Calculated properties

Calculations on In4GaP4Bi (R3m) with SevenNet-0 (machine-learned potential) yield a mean atomic volume of 27.7 Å³/atom.
Calculations on LuOF (R-3m) with PBEsol yield an elastic stiffness constant C33 of 214.6 GPa, an elastic stiffness constant C44 of 86.80 GPa, a Hill-averaged Poisson ratio of 0.306, a longitudinal sound velocity vl (polycrystalline) of 5.094 km s⁻¹, a speed of sound (shear waves, polycrystal) of 2.692 km s⁻¹ and a Debye temperature from elastic wave velocities of 388.4 K.
With r2SCAN, we obtain for MnNi2InN (P4/mmm) (remark: doubtful) a mean atomic volume of 12.0 Å³/atom.
With HSE06, we obtain for TaMoCo8Al2 (P3m1) (remark: doubtful) a mean atomic volume of 13.0 Å³/atom.
Calculations on Na4GaCl5 (C2/m) with GW (G0W0@r2SCAN) yield a computed smallest direct gap of 6.151 eV.
Calculations on In4Al3NAs6 (R3m) ((0001)-plane biaxial strain: +4.5%) with PET-OMAD-S+D3(BJ) (machine-learned potential) yield a mean atomic volume of 24.7 Å³/atom.
Calculations on CrFCl2 (Immm) (+2% biaxial strain in (001), no Poisson relaxation) with vdW-DF-C09 (remark: doubtful) yield an average electron effective mass of 0.94 m_e.
With r2SCAN, we obtain for LiCa5Cd5Sn (Imm2) an E_f of -0.40 eV/atom.
Calculations on MgTaOs2 (P4/mmm) with HSE06 yield a Debye temperature from elastic wave velocities of 353.7 K.
Calculations on C4H10N2O4 (P212121) (at a pressure of 4 GPa) with r2SCAN+D3(BJ) (remark: without LO-TO splitting) yield an ω_max(Γ) of 3586 cm⁻¹.
With PET-OMat-S (machine-learned potential), we obtain for Fe5CoMn6 (Immm) a lowest optical phonon frequency at Γ (imaginary shown as negative) of 141.2 cm⁻¹.
Calculations on Lu3AlO6 (Cmc21) with HSE06+BSE yield a real part of the complex refractive index at 589 nm with excitonic effects of 2.015.
With MACE-MPA-0 (machine-learned potential), we obtain for tetragonal ZrO2 (under +1.5% shear between [100] and [001]) a strain energy Es of -0.033 meV atom⁻¹ and a shear stress of -0.054 GPa.
With r2SCAN, we obtain for Hg3Zn3Se4Te2 (P3m1) (+2% biaxial strain in the (0001) plane) a mean atomic volume of 28.7 Å³/atom.
With optB88-vdW, we obtain for Ga5AlP2As4 (Pmm2) (under +5.4% shear between [010] and [001]) (remark: doubtful) an average electron effective mass of 0.06 m_e.
Calculations on PbSrCrSnO6 (F-43m) with PBEsol yield a DOS spin polarization near EF of 100 % and a max. atomic spin moment ms of 1.912 Bohr magnetons.
Calculations on Co10CuPd (Cm) with LDA (remark: doubtful: it includes the strain energy of another functional's geometry) yield an E_f of 0.07 eV/atom.
With HSE06, we obtain for V3Si (I-42m) a computed band gap of 0.00 eV. Experimentally, V3Si (Pm-3n) has a band gap of 0 eV (a metal, no gap).
With PET-OMAD-S (machine-learned potential), we obtain for V4PbSiN2 (P2/m) a mean atomic volume of 12.4 Å³/atom.
Calculations on YPt2Ge2 (P4/nmm) with r2SCAN yield an electronic DOS in a window of about ±0.2 eV centered on the Fermi energy of 0.491 states/eV per atom.
With r2SCAN, we obtain for coesite (SiO2) (C2/c) (-2.4% uniaxial strain along [001], other dimensions held) an average electron effective mass of 0.47 m_e. In experiments on SiO2 (amorphous), the electron mass is 0.5 m_e (film, tunnelling effective mass, thermally grown thin oxide, Fowler-Nordheim tunnelling).
With r2SCAN, we obtain for PtNi3Al4 (Im-3m) a mean atomic volume of 12.5 Å³/atom.
Calculations on Mg2HgZnS4 (R3m) (R3m order with 40% unlike pairs) with r2SCAN yield a ΔE relative to the R3m ordered structure (20% unlike pairs) of 1.314 meV atom⁻¹.
With rSCAN, we obtain for Cr3C2 (P4/mbm) ((110)-plane biaxial strain: +1.5%) an electronic DOS in a window of about ±0.2 eV centered on the Fermi energy of 0.916 states/eV per atom.
Calculations on LiS (P63/mmc) ((0001)-plane biaxial strain: +3%) with HSE06 yield a length of lattice vector a of 4.081 Å, a c of 9.541 Å, a density of 1.882 g/cc, an average nearest-neighbor distance ⟨dNN⟩ of 2.383 Å, a minimum first-shell distance around Li of 2.584 Å and a distance from Li to its farthest first-shell neighbor of 2.703 Å.
With PBEsol, we obtain for Co4Cu3 (I4/mmm) (lattice parameters set to Co4Pt3 values) a magnetization M of 0.95 μ_B/atom.
With LDA, we obtain for CaCu2Sn2 (I4/mmm) (remark: doubtful: it includes the strain energy of another functional's geometry) an E_f of -0.31 eV/atom.
Calculations on Ca2SbI (P3m1) with PBEsol yield a mean atomic volume of 37.7 Å³/atom.
Calculations on Sr2TaNbN2O4 (P4cc) (at a pressure of 2.5 GPa) with r2SCAN+rVV10 yield a computed smallest direct gap of 1.738 eV.
Calculations on KCaNb2O6 (Cmmm) (under +4.5% shear between [010] and [001]) with BEEF-vdW yield an electronic DOS in a window of about ±0.2 eV centered on the Fermi energy of 0.189 states/eV per atom.
With r2SCAN+rVV10, we obtain for Ga2Se3 (Pnma) (lattice parameters set to Sb2Se3 values) a photon energy at which the absorption coefficient reaches 10 μm⁻¹ of 2.248 eV, a power reflection coefficient at 589 nm of 27.96 %, a refractive index at 589 nm of 3.200 and an imaginary part of the refractive index at 589 nm of 0.357. Experimentally, unstrained Ga2Se3 (F-43m) has a refractive index of 2.7 (Wemple-DiDomenico fit to the index from reflectance below the gap).
With LDA, we obtain for NiCuH6 (R-3) an electronic DOS in a window of about ±0.2 eV centered on the Fermi energy of 0.135 states/eV per atom.